First-principles data

[HSE06+D3] C2H9N4O4P (Cc, No. 9): volume = 9 Å³ per atom; vs measured: volume 9.31 Å³/atom (293 K, diffraction)
[HSE06+D3(BJ)] Cl2 F3 I1 Si1 (Cmce, No. 64), at a pressure of 1 GPa: volume = 21 Å³ per atom
[PBEsol] As4 Bi5 Te1 (Immm, No. 71), at a pressure of 1 GPa: volume = 27 Å³ per atom
[LDA] CuNi5Al2 (I4/mmm): volume = 11 Å³ per atom
[MACE-MPA-0+D3(BJ) (machine-learned potential)] Ag3 Cu1 S8 Si2 Zn2 (P1, No. 1): volume = 20 Å³ per atom
[r2SCAN+D3(BJ)] C5H3ClN2O2 (P1, No. 1), at a pressure of 8 GPa: volume = 9 Å³ per atom; vs measured: C5H3ClN2O2 (P1) at ambient pressure: volume 11.50 Å³/atom (100 K, diffraction)
[r2SCAN+rVV10] Mo1 Nb2 Se4 Te2 (P3m1, No. 156), uniaxial strain ε = -0.5% along [1-100]: volume = 24 Å³ per atom
[r²SCAN] Sr2PtCoSi2 (P-4m2), -0.8% biaxial strain in the (001) plane: volume = 24 Å³ per atom
[r2SCAN+D3(BJ)] ordered InTe0.5Se0.25S0.25 (R3m, No. 160), ε_biax = +1.5% in the (0001) plane: volume = 32 Å³ per atom
[r²SCAN] ordered In0.5Al0.5Se (C2/c, No. 15): volume = 27 Å³ per atom
[r²SCAN] Cr3 Nb5 (P4/mmm, No. 123): volume = 15 Å³ per atom
[r²SCAN] ordered In2.5Al0.5N2Sb (P3m1, No. 156): volume = 19 Å³ per atom
[r²SCAN] As3 Ca2 Cr1 (P-1, No. 2): volume = 23 Å³ per atom
[HSE06] ScTaFeGe2 (C2/m): volume = 16 Å³ per atom
[SevenNet-0 (machine-learned potential)] Co1 Cu1 Nb1 Ni1 (Pmmm, No. 47) (remark: doubtful: it relaxed to a cell whose proportions differ from the given one's by over 8%): volume = 13 Å³ per atom
[PBEsol] Cu1 Ni6 Pt1 (P4/mmm, No. 123): volume = 11 Å³ per atom
[PBEsol] Mn4 Ni1 Ta5 (P4/mmm, No. 123), ε_biax = +2% in the (001) plane: volume = 14 Å³ per atom
[PBEsol] S2 Sb3 Te2 (C2/m, No. 12) (remark: doubtful): volume = 28 Å³ per atom
[PBEsol] Ge1 Ir2 Ti1 (Fm-3m, No. 225): volume = 14 Å³ per atom
[r²SCAN] Al7 As2 Sb5 (R3m, No. 160), ε_biax = -2% in the (0001) plane: volume = 27 Å³ per atom
[r2SCAN+D3(BJ)] C10H2F4O2S (P-1, No. 2): volume = 12 Å³ per atom; vs measured: volume 11.88 Å³/atom (120 K, diffraction)
[r²SCAN] TaNbN2 (Pmm2), Pmm2 order with 33% unlike pairs: volume = 11 Å³ per atom
[r²SCAN] Mg2Pt10As3P (C2): volume = 17 Å³ per atom
[rev-vdW-DF2] Br2 Hg1 Pb2 S2 (C2/m, No. 12): volume = 30 Å³ per atom
[PBEsol] ordered Hf0.5Zr0.5Mg2 (Immm, No. 71): volume = 21 Å³ per atom
[PET-OMat-S (machine-learned potential)] As1 B2 Ga4 N4 P1 (Cm, No. 8): volume = 12 Å³ per atom
[r²SCAN] ordered Pd4Te0.5Se0.5 (C2, No. 5), ε_biax = +2% in the (001) plane: volume = 16 Å³ per atom
[HSE06] rock-salt CdO, ε_biax = -1% in the (001) plane: volume = 13 Å³ per atom; vs measured: unstrained CdO (Fm-3m): volume 12.94 Å³/atom (diffraction)
[SevenNet-0 (machine-learned potential)] Ag1 Au1 Pt8 (P2/m, No. 10): volume = 16 Å³ per atom
[PET-OMat-S (machine-learned potential)] ordered HgSn0.5Si0.5As2 (I-42m, No. 121): volume = 28 Å³ per atom
[r2SCAN+rVV10] Co1 Mn2 O4 S2 (Cm, No. 8), uniaxial strain ε = -0.8% along [010]: volume = 13 Å³ per atom
[r2SCAN+D3(BJ)] Hf4Se5S3 (Pm): volume = 25 Å³ per atom